Calculated properties

Q: What does PBEsol give for AlBAs2 (space group R3m) (+0.8% biaxial strain in the (0001) plane)?
A: The elastic modulus C33 is 220.9 GPa, the elastic modulus C44 is 51.64 GPa, the energy difference ΔE with respect to the unstrained lattice is 1.329 meV per atom, the ⟨σ∥⟩ (tension positive) is 1.486 GPa, the VRH Poisson's ratio is 0.223 and the longitudinal sound speed in the polycrystalline material is 6.227 km s⁻¹.

Q: What does PBEsol give for LaPO4 (space group I41/amd)?
A: The elastic modulus C33 is 314.6 GPa, the elastic modulus C44 is 46.38 GPa, the VRH Poisson's ratio is 0.362, the longitudinal sound speed in the polycrystalline material is 6.052 km s⁻¹, the polycrystalline transverse sound velocity is 2.813 km s⁻¹ and the θD from elastic constants is 395.3 K.
When LaPO4 (monazite, P21/c) is measured, the Poisson's ratio is 0.28.

Q: What does PBEsol give for Al2PSb (space group P-4m2)?
A: The elastic modulus C33 is 100.2 GPa, the elastic modulus C44 is 45.11 GPa, the VRH Poisson's ratio is 0.274, the estimated Vickers hardness (empirical correlation) is 5.434 GPa, the longitudinal sound speed in the polycrystalline material is 5.734 km s⁻¹ and the polycrystalline transverse sound velocity is 3.202 km s⁻¹.

Task: estimate the PBEsol result for LaMgBN (space group P4/nmm).
Answer: elastic modulus C33 257.2 GPa, elastic modulus C44 58.13 GPa and VRH Poisson's ratio 0.259

Q: What does PBEsol give for wurtzite MgS (space group P63mc)?
A: The elastic modulus C33 is 77.51 GPa, the elastic modulus C44 is 17.67 GPa, the VRH Poisson's ratio is 0.362, the longitudinal sound speed in the polycrystalline material is 6.277 km s⁻¹, the polycrystalline transverse sound velocity is 2.922 km s⁻¹ and the θD from elastic constants is 346.9 K.

Task: estimate the PBEsol result for NaTlSe2 (space group R-3m).
Answer: elastic modulus C33 52.49 GPa, elastic modulus C44 19.39 GPa, VRH Poisson's ratio 0.296, longitudinal sound speed in the polycrystalline material 3.081 km s⁻¹, polycrystalline transverse sound velocity 1.658 km s⁻¹ and θD from elastic constants 188.6 K

Q: What does r²SCAN give for HfZr3N4 (space group P-6m2)?
A: The elastic modulus C33 is 555.9 GPa, the elastic modulus C44 is 122.0 GPa, the VRH Poisson's ratio is 0.245, the longitudinal sound speed in the polycrystalline material is 7.362 km s⁻¹, the polycrystalline transverse sound velocity is 4.276 km s⁻¹ and the θD from elastic constants is 618.0 K.

Task: estimate the PBE result for chalcopyrite ZnSnP2 (space group I-42d).
Answer: elastic modulus C33 102.3 GPa, elastic modulus C44 51.07 GPa, VRH Poisson's ratio 0.251, longitudinal sound speed in the polycrystalline material 5.172 km s⁻¹, polycrystalline transverse sound velocity 2.981 km s⁻¹ and θD from elastic constants 345.5 K
In experiments on it, the Debye temperature is 352 K (chalcopyrite).

Task: estimate the r²SCAN result for NiCuAl3 (space group P3m1).
Answer: elastic modulus C33 303.4 GPa, elastic modulus C44 92.17 GPa, direction-averaged Drude plasma frequency 5.633 eV, basal-plane Drude plasma energy ħω_p 5.921 eV, free-carrier plasma energy in the c direction 5.008 eV and ⟨ρλ⟩ (orientational average) 14.96 10⁻¹⁶ Ω m²

Q: What does PBEsol give for InAlPAs (space group P3m1) (-0.75% biaxial strain in the (0001) plane)?
A: The elastic modulus C33 is 145.6 GPa, the elastic modulus C44 is 27.33 GPa, the energy difference ΔE with respect to the unstrained lattice is 1.356 meV per atom, the ⟨σ∥⟩ (tension positive) is -1.151 GPa, the VRH Poisson's ratio is 0.296 and the longitudinal sound speed in the polycrystalline material is 5.239 km s⁻¹.

Q: What does PBEsol give for mixed-valence perovskite CsAuCl3?
A: The elastic modulus C33 is 34.44 GPa, the elastic modulus C44 is 4.78 GPa, the VRH Poisson's ratio is 0.313, the longitudinal sound speed in the polycrystalline material is 2.291 km s⁻¹, the polycrystalline transverse sound velocity is 1.195 km s⁻¹ and the θD from elastic constants is 129.5 K.

Task: estimate the r²SCAN result for Nb3ZrN4 (space group P-6m2).
Answer: elastic modulus C33 642.8 GPa, elastic modulus C44 170.7 GPa, VRH Poisson's ratio 0.243, longitudinal sound speed in the polycrystalline material 8.399 km s⁻¹, polycrystalline transverse sound velocity 4.894 km s⁻¹ and θD from elastic constants 727.6 K

Q: What does PBEsol give for CaPd2As2 (space group I4/mmm)?
A: The elastic modulus C33 is 157.6 GPa, the elastic modulus C44 is 34.59 GPa, the VRH Poisson's ratio is 0.362, the longitudinal sound speed in the polycrystalline material is 4.434 km s⁻¹, the polycrystalline transverse sound velocity is 2.063 km s⁻¹ and the θD from elastic constants is 261.2 K.
In the lab, it shows a Debye temperature of 276 K (ThCr2Si2-type, collapsed tetragonal, single crystal, calorimetric, low-temperature heat capacity).

Task: estimate the PBEsol result for Zr2TaC2N (space group P-3m1).
Answer: elastic modulus C33 491.7 GPa, elastic modulus C44 218.3 GPa, VRH Poisson's ratio 0.223, longitudinal sound speed in the polycrystalline material 7.532 km s⁻¹, polycrystalline transverse sound velocity 4.498 km s⁻¹ and θD from elastic constants 651.0 K

Task: estimate the PBEsol result for SrGaGeH (space group P3m1) (+0.5% biaxial strain in the (0001) plane).
Answer: elastic modulus C33 64.13 GPa, elastic modulus C44 42.10 GPa, energy difference ΔE with respect to the unstrained lattice 0.376 meV per atom, ⟨σ∥⟩ (tension positive) 0.752 GPa, VRH Poisson's ratio 0.174 and longitudinal sound speed in the polycrystalline material 4.556 km s⁻¹

Task: estimate the PBEsol result for 2H-CuScO2 (space group P63/mmc).
Answer: elastic modulus C33 390.3 GPa, elastic modulus C44 18.80 GPa, VRH Poisson's ratio 0.359, longitudinal sound speed in the polycrystalline material 6.743 km s⁻¹, polycrystalline transverse sound velocity 3.161 km s⁻¹ and θD from elastic constants 455.2 K

Q: What does PBEsol give for CdSc2Se4 (space group I-4)?
A: The elastic modulus C33 is 29.63 GPa, the elastic modulus C44 is 11.50 GPa, the VRH Poisson's ratio is 0.341, the longitudinal sound speed in the polycrystalline material is 2.774 km s⁻¹, the polycrystalline transverse sound velocity is 1.364 km s⁻¹ and the θD from elastic constants is 149.1 K.

Q: What does PBEsol give for TaNbN2 (space group P-6m2) (1 + 1 superlattice)?
A: The elastic modulus C33 is 833.6 GPa, the elastic modulus C44 is 244.8 GPa, the VRH Poisson's ratio is 0.219, the longitudinal sound speed in the polycrystalline material is 7.564 km s⁻¹, the polycrystalline transverse sound velocity is 4.537 km s⁻¹ and the θD from elastic constants is 679.2 K.

Q: What does PBEsol give for SrPd2P2 (space group I4/mmm)?
A: The elastic modulus C33 is 203.2 GPa, the elastic modulus C44 is 69.31 GPa, the VRH Poisson's ratio is 0.294, the longitudinal sound speed in the polycrystalline material is 5.267 km s⁻¹, the polycrystalline transverse sound velocity is 2.847 km s⁻¹ and the θD from elastic constants is 366.8 K.
As measured, it has a Debye temperature of 302 K (single crystal, calorimetric, relaxation calorimetry).

Task: estimate the PBEsol result for Au2PdIn (space group P3m1).
Answer: elastic modulus C33 227.2 GPa, elastic modulus C44 43.13 GPa, direction-averaged Drude plasma frequency 6.308 eV, basal-plane Drude plasma energy ħω_p 6.279 eV, free-carrier plasma energy in the c direction 6.363 eV and ⟨ρλ⟩ (orientational average) 11.07 10⁻¹⁶ Ω m²

Q: What does PBEsol give for CdZnS2 (space group R3m)?
A: The elastic modulus C33 is 123.5 GPa, the elastic modulus C44 is 20.42 GPa, the VRH Poisson's ratio is 0.345, the longitudinal sound speed in the polycrystalline material is 4.657 km s⁻¹, the polycrystalline transverse sound velocity is 2.264 km s⁻¹ and the θD from elastic constants is 270.8 K.

Task: estimate the PBEsol result for β-SrCN2.
Answer: elastic modulus C33 147.7 GPa, elastic modulus C44 5.79 GPa and VRH Poisson's ratio 0.389

Q: What does PBEsol give for GeSi3 (space group P3m1) (-1.5% uniaxial strain along [0001])?
A: The elastic modulus C33 is 210.2 GPa, the elastic modulus C44 is 45.94 GPa, the energy difference ΔE with respect to the unstrained lattice is 2.833 meV per atom, the uniaxial stress σ (positive in tension) is -2.945 GPa, the VRH Poisson's ratio is 0.235 and the longitudinal sound speed in the polycrystalline material is 7.300 km s⁻¹.

Q: What does PBEsol give for InAlP2 (space group P3m1)?
A: The elastic modulus C33 is 153.1 GPa, the elastic modulus C44 is 30.18 GPa, the VRH Poisson's ratio is 0.290, the estimated Vickers hardness (empirical correlation) is 5.581 GPa, the longitudinal sound speed in the polycrystalline material is 5.802 km s⁻¹ and the polycrystalline transverse sound velocity is 3.157 km s⁻¹.